First-principles data

PBE gives HfZr2SnO8 (space group Pmm2) a mean electron mass of 0.45 electron masses.
PBEsol predicts that AlGaHfMoO8 (space group Cm, No. 8) (+2.4% biaxial strain in the (010) plane, other dimensions held) has a theoretical band gap of 1.8 eV.
PBEsol predicts that BeZn3Te4 (space group P3m1, No. 156) (+1.8% shear strain between [1-100] and [0001]) has a mean distance to the nearest neighbour of 2.551 Å, a shortest distance from Be to its first shell of neighbours of 2.444 Å and a longest distance from Be to its first shell of neighbours of 2.535 Å.
MACE-MPA-0 (machine-learned potential) predicts that Fe5Rh4Cu (space group P4/m, No. 83) has a lowest optical phonon at the zone centre (negative if imaginary) of 81.63 cm⁻¹.
GLLB-SC predicts that Cd3Se2Te (space group P3m1, No. 156) has a theoretical smallest direct gap of 0.657 eV.
AM05 predicts that LaNbO4 (lanthanum niobate) (space group P-4m2, No. 115) (on the lattice of YNbO4) has a theoretical band gap of 1.1 eV. Measurements on unstrained LaNbO4 (monoclinic fergusonite, C2/c) find a band gap of 4.35 eV (powder, UV-vis diffuse reflectance).
PET-MAD-S 1.6 (machine-learned potential) gives Cd4BeTe5 (space group R3m, No. 160) (remark: without LO-TO splitting) a top optical phonon of 463 cm⁻¹.
PBE predicts that In2Al2PAs3 (space group Pmm2, No. 25) has a volume of 26 Å³ per atom.